Calculated properties

With M06-SX, we obtain for HgCd3Se3Te in P3m1, trigonal a theoretical direct band gap of 0.540 eV. Calculations on CaLaAsSe in R3m, rhombohedral with TASK yield a theoretical direct band gap of 2.153 eV. With PET-MAD-S 1.6 (machine-learned potential), we obtain for Fr2ZnF4 in I4/mmm, tetragonal a cell volume per atom of 20.2 Å³/atom. Calculations on MnInAl in P4_2/mmc, tetragonal with GGA-PBEsol (remark: not the ground state) yield a ΔEf of 0.03 eV/atom. With r²SCAN, we obtain for BaGaGe in P-6m2, hexagonal a bulk resistivity × MFP, basal plane of 16.36 10⁻¹⁶ Ω m² and a c-axis resistivity–mean free path product of 49.20 10⁻¹⁶ Ω m². Calculations on Al4P2AsSb in Amm2, orthorhombic (under biaxial strain of +0.75% in the (001) plane) with GGA-PBEsol yield a theoretical electronic band gap of 0.47 eV. With PBE0, we obtain for c-BP (uniaxial strain ε = +1% along [110]) a theoretical electronic band gap of 2.56 eV. In the lab, unstrained BP (adamantine, F-43m) shows a band gap of 2.0 eV (300 K). Calculations on ZnSe in I4/m, tetragonal with vdW-DF3-opt2 yield a cell volume per atom of 27.1 Å³/atom. In experiments on ZnSe (F-43m), the volume is 22.76 Å³/atom (diffraction). Calculations on Zn7S2Te5 in R3m, rhombohedral with r²SCAN yield a hole effective mass (harmonic mean over directions) of 0.294 m0. With r²SCAN, we obtain for GaAl3N4 in R3m, rhombohedral (under biaxial strain of +2% in the (0001) plane) a theoretical direct band gap of 3.522 eV. In the lab, Al0.75Ga0.25N (alloy, wurtzite, P63mc) shows a band gap of 5.25 eV (film, 300 K, deep-UV photoluminescence). Calculations on CsRbLi4BiSb in Pmm2 (at 4 GPa) with PET-OMat-S (machine-learned potential) (remark: without LO-TO splitting) yield a maximum zone-center phonon frequency (no LO-TO splitting) of 432 cm-1. Calculations on VBiTe in Pmn2_1, orthorhombic with SevenNet-0 (machine-learned potential) (remark: not the ground state) yield a ΔEf of -0.08 eV/atom. With GGA-PBEsol, we obtain for BeZnSeTe in R3m, rhombohedral (uniaxial strain ε = +1.5% along [1-100]) (remark: without LO-TO splitting) a maximum zone-center phonon frequency (no LO-TO splitting) of 517 cm-1. Calculations on Sr2PtZn in P4/mmm, tetragonal with DFT-LDA yield a cell volume per atom of 24.6 Å³/atom. Calculations on Na3TeF in Pm-3m, cubic (under biaxial strain of -2.4% in the (001) plane) with r²SCAN+D3(BJ) yield an E_strain of 6.655 meV/atom and an average in-plane stress (tensile positive) of -2.241 GPa. Calculations on FrLuSe2 in P63/mmc with GGA-PBEsol yield a conduction-band effective mass of 0.42 m0. Calculations on L21-Ni2TiAl with RPA@PBEsol (remark: doubtful: it includes the strain energy of another functional's geometry) yield a ΔEf of -0.59 eV/atom. With SCAN, we obtain for HfTiAl4 in F-43m, cubic a theoretical electronic band gap of 0.00 eV. With HISS, we obtain for AlGa3P3Sb in P3m1, trigonal a theoretical direct band gap of 0.754 eV. Calculations on PbSiS2Se2 in C2, monoclinic with TASK yield a theoretical direct band gap of 1.160 eV. Calculations on GeSi5C2 in Pmm2, orthorhombic with HSE (remark: without LO-TO splitting) yield a maximum zone-center phonon frequency (no LO-TO splitting) of 697 cm-1. With WC, we obtain for LaSi2TaO8 in I-4, tetragonal a theoretical electronic band gap of 3.05 eV. Calculations on sinoite (Si2N2O) (under biaxial strain of +0.8% in the (100) plane) with r²SCAN yield a cell volume per atom of 12.0 Å³/atom. Experiment gives unstrained Si2N2O (Cmc21) a volume of 11.82 Å³/atom (diffraction). With r²SCAN0, we obtain for HgSc2Se2Te2 in C2 (+1.5% biaxial strain in the (001) plane) a theoretical direct band gap of 2.962 eV.